Crystal	Space group	System	observed	Method	Remark	Result
Al4CdZnSe8	C2	-	-	r2SCAN+rVV10	doubtful	hole mass (harmonic mean over directions) 0.573 m_e
Ga4TeSe3	P3m1	+1.2% uniaxial strain along [11-20]	-	PBE+D3(BJ)	-	hole mass (harmonic mean over directions) 0.139 m_e; energy relative to the unstrained cell 0.809 meV/atom; uniaxial stress, positive in tension 0.914 GPa
orthorhombic PdSi	-	-	volume = 14.65 Å³/atom (diffraction)	DFT (PBE)	-	volume 15 Å³/atom
GeC	P3m1	-4.5% biaxial strain in the (0001) plane	-	GFN1-xTB (tight binding)	-	calculated band gap 3.1 eV
SnSSe	Cm	-	-	SevenNet-l3i5+D3(BJ) (machine-learned potential)	-	volume 24 Å³/atom
GaInSc2O6	R3	-2% uniaxial strain along [0001]	-	DFT (PBE)	-	hole mass (harmonic mean over directions) 1.496 m_e
Cs2SeBr6	Fm-3m	-1.2% uniaxial strain along [111]	-	DFT (PBEsol)	without LO-TO splitting	highest zone-center phonon frequency 219 cm-1
NaSbF6	Fm-3m	-	-	DFT (PBE)	-	calculated band gap 4.9 eV
SnGe	Pmma	+0.8% uniaxial strain along [100]	-	DFT (PBEsol)	-	longest distance from Sn to its first shell of neighbours 2.782 Å; mean transverse strain -0.205 %
Zr2N	P42/mnm	+3.6% uniaxial strain along [001], other dimensions held	-	DFT (PBEsol)	-	density of states within about 0.2 eV of the Fermi level 0.529 states/eV per atom; energy relative to the unstrained cell 22.06 meV/atom; uniaxial stress, positive in tension 12.16 GPa
AlIn4P3Sb2	Cm	-	-	r2SCAN meta-GGA	doubtful: it includes the strain energy of another functional's geometry	formation energy -0.3 eV/atom
AlTi	R-3m	-	AlTi (P4/mmm): formation enthalpy = -75.32 kJ/mol	r2SCAN meta-GGA	-	formation energy -0.2 eV/atom